Simulation summary

HSE06, with r²SCAN's spin-orbit correction predicts that Y2TeO6 (P321) (wavelength: 193, thickness: 1000, diameter: 30, bias: 2, gap: HSE06, bands: semilocal) has a calculated band gap in the photodiode of 5.20 eV.
As measured, Hg4SiSe6 (Cc) has a volume of 25.87 Å³/atom (diffraction). r²SCAN+rVV10 predicts that Hg4SiSe6 (C222) has a volume of 27.9 Å³ per atom.
r2SCAN predicts that Ca3GaO (Pm-3m) has a density of 3.15 g/cm³, a cohesive energy of 3.90 eV/atom and a states at Fermi level of 0.311 per eV per atom.
r2SCAN predicts that Zr2SnO2 (I4/mmm) has a net magnetic moment of 0.00 μB per atom.
r2SCAN predicts that Ta3W2B12 (R-3m) has a bulk modulus of 303 GPa.
r2SCAN gives Zn4Zr3TiN8 (P3m1) an electronic permittivity by r2SCAN of 8.45.
HSE06 gives TlAlO2 (R32) a calculated band gap of 3.30 eV.
r²SCAN+U predicts that TiVO4 (C2/m) has a formation energy of -2.88 eV per atom.
r2SCAN gives SrMnTh2N5 (I4/mcm) a net magnetic moment of 0.00 μB per atom.
r2SCAN predicts that Ta(AsO3)(TeO3) (P21) has an electronic permittivity by r2SCAN of 4.48.
r²SCAN, from the optical spectrum gives Sr3FeVReO9 (P6_3mc) a plasma energy of the free electrons of 1.37 eV.
r2SCAN predicts that ScW2C3 (P6_3/mcm) has a volume of 10.7 Å³ per atom.
PBEsol+DMFT at 600 K with no U on the anions predicts that Fe9O10 (P-1) (remark: with a gap that is probably too wide) has a photon energy at which an insulator's absorption reaches 5 per μm by DMFT of 3.5 eV, an absorption coefficient at 633 nm by DMFT of 0.0 per μm, a reflectance at 633 nm by DMFT of 12 %, a gap of the paramagnet in DMFT's optics of 2.0 eV and a solar absorptance of an insulator's 200 nm film by DMFT of 5 %.
r2SCAN predicts that Hf3TiAl3 (P6mm) has a bulk modulus of 123 GPa.
r2SCAN gives SrWSiN4 (Pca21) a net magnetic moment of 0.00 μB per atom.
r2SCAN predicts that the (11-21) surface plane of NiGe (P6/mmm) (spin-unpolarized) (remark: perhaps lowered by a distortion) has a surface energy of 1.08 J/m².
linear response in r²SCAN predicts that Zr6PtPb2 (P-62m) has an electron-phonon coupling λ of 0.54.
HSE06, on the structure from r²SCAN+rVV10, of the electrons alone, at long wavelengths gives Sr2Eu(PO4)2 (R-3m) a birefringence of 0.002 and a refractive index of 1.740.
HSE06 gives LaZn3AlTi3O12 (R-3) a static dielectric constant of 97.1.
r2SCAN gives HfCuSn (P6_3mc) a root-mean-square Fermi velocity of 4.98 10⁵ m/s, a plasma frequency along a of 2.30 eV, a plasma frequency along b of 2.30 eV and a plasma frequency along c of 4.81 eV.
PBE0 gives Ca2Hf3O8 (C2/m) an electronic permittivity of 3.39, a lowest optical vibration at Γ of 91 cm⁻¹ and a highest vibration at Γ, with the longitudinal shift of 682 cm⁻¹.
r²SCAN, with independent particles predicts that La4Al4Ge6Si12O13 (Immm) (gap: own, wavelength: 365, period: 100, width: 30, height: 150) has a film's refractive index n at 365 nm of 4.03 and a film's extinction coefficient k at 365 nm of 1.58.
r2SCAN predicts that the (001) surface plane of Zr8Re (C2/m) has a work function of 3.11 eV.
r²SCAN+rVV10 predicts that the (100) surface of Rb2PdP2 (Cmcm) (remark: perhaps lowered by a distortion) has a surface energy of 0.47 J/m².
r2SCAN predicts that YSc6Se8 (Fm-3m) has a volume of 21.8 Å³ per atom.
r²SCAN+U predicts that MnV5O12 (Pm) has a net magnetic moment of 0.44 μB per atom.
HSE06 predicts that ZrSnO4 (Pmmm) has a calculated band gap of 3.74 eV.
r2SCAN gives CaMg2N2 (P-3m1) (temperature: 300, grain: 20) a lattice thermal conductivity along c at 300 K by the Boltzmann equation in r2SCAN of 13.26 W/(m K).
Meep, on r²SCAN predicts that Mg2RuB6 (Pbam) has a wire-grid extinction ratio at 248 nm of 30.8 dB and a wire-grid transmittance at 248 nm of 45 %.
r²SCAN+rVV10 predicts that Ba2AuP (I4_1/amd) has a lattice thermal conductivity along a at 300 K by the Boltzmann equation in r2SCAN of 1.93 W/(m K), a lattice thermal conductivity along b at 300 K by the Boltzmann equation in r2SCAN of 1.93 W/(m K), a lattice thermal conductivity along c at 300 K by the Boltzmann equation in r2SCAN of 0.95 W/(m K), a free path beyond which half of the heat is carried at 300 K by the Boltzmann equation in r2SCAN of 10.5 nm, a mean lattice thermal conductivity with one isotope of each element at 300 K by the Boltzmann equation in r2SCAN of 1.61 W/(m K) and a share of the heat-carrying phonons' scattering that is by four-phonon collisions at 300 K by the Boltzmann equation in r2SCAN of 16.6 %.
r2SCAN gives YTaRu3OsSn2 (Pmm2) a calculated band gap of 0.00 eV.
LDA predicts that PdAl2 (Fm-3m) has a density of 5.35 g/cm³ and a states at Fermi level of 0.38 per eV per atom.